| Compound | Symmetry | System | Functional | Result | expt. |
|---|---|---|---|---|---|
| PuCe2O4Se | P4/mmm, tetragonal | - | r2SCAN+U | Ce-site μ_spin magnitude (incl. SOC) 0.84 Bohr magnetons; Pu-site μ_spin magnitude (incl. SOC) 3.63 Bohr magnetons | - |
| FeSCl7 | P21/c, monoclinic | - | r2SCAN+U+rVV10 | m_e* at 16° from [10−1] 7.4 m₀; m_e*[010] 18 m₀ | - |
| AlGa2Ca8 | Immm, orthorhombic | - | r2SCAN meta-GGA | Ca–Ga nearest-neighbor distance 3.19 Å; nearest-neighbour Ca–Ca distance 3.25 Å; Ca–Al nearest-neighbor distance 3.41 Å | - |
| BiAgSrTe3 | P21/m, monoclinic | - | r2SCAN+rVV10 | EFG tensor eigenvalue V_zz for Ag 3.43 ×10²¹ V/m²; η of the EFG at Ag 0.10; EFG tensor eigenvalue V_zz for Sr 2.23 ×10²¹ V/m²; η of the EFG at Sr 0.16; size of the Sr NMR quadrupolar coupling C_Q 16.4 MHz; highest ν_NQR(Sr) 2.73 MHz | - |
| Lu5Si3O | I4/mcm, tetragonal | - | r2SCAN meta-GGA | ⟨V_Bader⟩(Lu) 15.7 Å3; ⟨V_Bader⟩(Si) 30.5 Å3; ⟨V_Bader⟩(O) 12.7 Å3 | - |
| RuCaN3 | P2/m, monoclinic | - | r2SCAN meta-GGA | net magnetic moment μ 0.0 μB/atom | - |
| NpSnCl5 | P21/m | - | r2SCAN+rVV10 | enthalpy of formation -1.9 eV/atom | - |
| BaZn13 | Fm-3c | - | r2SCAN meta-GGA | absorptive part of the interband relative permittivity at 0.5 eV 54; absorptive part of the interband relative permittivity at 0.75 eV 56; absorptive part of the interband relative permittivity at 1 eV 65; absorptive part of the interband relative permittivity at 1.25 eV 57; absorptive part of the interband relative permittivity at 1.5 eV 45; absorptive part of the interband relative permittivity at 2 eV 38 | - |
| ScHBrCl | P-6m2 | - | r2SCAN+rVV10 | electron effective mass m* 4.50 m₀ | - |
| UCoKSe3 | Cmcm, orthorhombic | - | r2SCAN+rVV10 | net magnetic moment μ 0.0 μB/atom | - |
| C9H10NO9Sm | P-1, triclinic | - | r2SCAN+rVV10 | stiffness matrix element C24 -0.6 GPa; stiffness matrix element C25 2.7 GPa; stiffness matrix element C26 1.4 GPa; stiffness matrix element C34 -2.6 GPa; stiffness matrix element C35 18.1 GPa; stiffness matrix element C36 -1.3 GPa | - |
| TaCoLaBaO6 | Cm, monoclinic | - | r2SCAN+U | occupation n_5p per Ba atom 5.9; barium 5p band centre (filled states only, valence band top at zero) -10.75 eV; occupation n_5d per La atom 1.1; lanthanum 5d band centre (filled states only, valence band top at zero) -3.25 eV; occupation n_4f per La atom 0.2; lanthanum 4f band centre (filled states only, valence band top at zero) -2.34 eV | - |
| MgCa2SrBr8 | P2/m, monoclinic | - | r2SCAN+rVV10 | n-type DOS effective mass 0.45 m₀; effective conduction band density of states (300 K) 7.6e+18 per cm³; spacing of the two lowest CBs 0.43 eV; effective mass (holes) 3.4 m₀; effective hole mass for density of states calculations 3.7 m₀; N_V (300 K) 1.8e+20 per cm³ | - |
| AlIn2As3 | I-4m2, tetragonal | - | r2SCAN+rVV10 | stiffness matrix element C11 117 GPa; stiffness matrix element C12 29.0 GPa; stiffness matrix element C13 51.1 GPa; stiffness matrix element C33 93.3 GPa; stiffness matrix element C44 43.1 GPa; stiffness matrix element C66 22.0 GPa | - |
| Cs2Hg2I4Br2·H2O | Pc | - | r2SCAN+rVV10 | O–H nearest-neighbor distance 0.97 Å; H–Br nearest-neighbor distance 2.58 Å; Hg–I nearest-neighbor distance 2.66 Å; Hg–Br nearest-neighbor distance 2.77 Å; Cs–O nearest-neighbor distance 3.20 Å | - |
| MgCu6OF11 | P1, triclinic | - | r2SCAN+U | ⟨V_Bader⟩(Cu) 10.5 Å3; ⟨V_Bader⟩(Mg) 4.4 Å3; ⟨V_Bader⟩(O) 14.4 Å3; ⟨V_Bader⟩(F) 13.6 Å3 | - |
| IrMnCr2N | Pmm2, orthorhombic | - | r2SCAN meta-GGA | calculated band gap 0.0 eV | - |
| KNiAsO4 | R-3 | - | r2SCAN+U | average spin moment per Ni atom including induced moments 2 Bohr magnetons | - |
| C26H36N4O6 | P-1 | - | r2SCAN+rVV10 shifted to the HSE06 gap | n (λ = 589 nm, E at 38° to b) 1.54; RI at 589 nm (vibration direction 38° from a) 1.78; refractive index at 589 nm at 57° to the c axis 1.78 | - |
| La6Sn2ON | Fm-3m | - | r2SCAN+rVV10 | EFG tensor eigenvalue V_zz for La -19.7 ×10²¹ V/m²; η of the EFG at La 0.00; size of the La NMR quadrupolar coupling C_Q 98.2 MHz; highest ν_NQR(La) 21.0 MHz; EFG tensor eigenvalue V_zz for Sn 0.00 ×10²¹ V/m²; EFG tensor eigenvalue V_zz for O 0.00 ×10²¹ V/m² | - |
| zinc-blende lanthanum nitride | - | - | r2SCAN meta-GGA | mean atomic volume 22 Å3/atom | LaN (Fm-3m): volume 18.50 Å³/atom (diffraction) |
| chalcopyrite CdSnP2 | I-42d | - | r2SCAN+rVV10 | hole effective mass in the ab plane 0.45 m₀; hole effective mass along [001] 0.31 m₀ | - |
| C12H10CrO3S | P21, monoclinic | - | r2SCAN+rVV10 shifted to the HSE06 gap | absorption threshold for vertical transitions at α = 1 μm⁻¹ 4.12 eV; calculated absorption onset relative to the band gap 0.01 eV; absorption threshold for vertical transitions at α = 10 μm⁻¹ 4.18 eV; α_direct at λ = 589 nm 0.00 per μm; theoretical maximum power conversion efficiency of a 0.5 μm thick solar cell from direct absorption 0.0 % | - |
| C4H6N4O | P21/c, monoclinic | - | r2SCAN+rVV10 shifted to the HSE06 gap | absorption threshold for vertical transitions at α = 1 μm⁻¹ 4.70 eV; calculated absorption onset relative to the band gap 0.08 eV; absorption threshold for vertical transitions at α = 10 μm⁻¹ 4.91 eV; α_direct at λ = 589 nm 0.00 per μm; theoretical maximum power conversion efficiency of a 0.5 μm thick solar cell from direct absorption 0.0 % | - |
| Pd4La3 | R-3, rhombohedral | - | r2SCAN meta-GGA | ρλ product along the least favorable axis 35.5 ×10⁻¹⁶ Ω m² | - |
| In2HgRb2I6 | P-1, triclinic | - | r2SCAN+rVV10 | occupation n_4p per Rb atom 6.0; rubidium 4p band centre (filled states only, valence band top at zero) -10.42 eV; occupation n_5d per Hg atom 9.9; mercury 5d band centre (filled states only, valence band top at zero) -6.08 eV; occupation n_5s per In atom 1.4; indium 5s band centre (filled states only, valence band top at zero) -4.38 eV | - |
| Al2GaPd2Ba | Cmcm, orthorhombic | - | r2SCAN meta-GGA | hyperbolic window width 0.00 eV; avg. Im ε_inter for λ from 800 to 2500 nm 34 | - |
| Sb8Se9 | R-3m, rhombohedral | - | r2SCAN+rVV10 | occupation n_5s per Sb atom 1.9; centroid of the occupied Sb 5s PDOS (E_F = 0) -8.94 eV; occupation n_5p per Sb atom 2.6; occupation n_4p per Se atom 4.4; centroid of the occupied Se 4p PDOS (E_F = 0) -3.39 eV | - |
| TaPd9Ga2 | P4/mmm | - | r2SCAN meta-GGA | rigidity modulus 67.9 GPa; Young modulus 182 GPa; Poisson coefficient 0.34; density 11.9 g/cm^3; bulk modulus (K) 185 GPa; universal anisotropy index A^U 0.78 | - |
| AlFe8Sc3 | R3m, rhombohedral | - | r2SCAN meta-GGA | mean atomic volume 14 Å3/atom | - |
| NpZnBr6 | P-31m, trigonal | - | r2SCAN+rVV10 | mean atomic volume 32 Å3/atom | - |
| SnO2 | Pbcn | 119Sn Mössbauer spectrum | r2SCAN meta-GGA | average Mössbauer isomer shift (IS) referenced to CaSnO3 or SnO2 0.04 mm/s | - |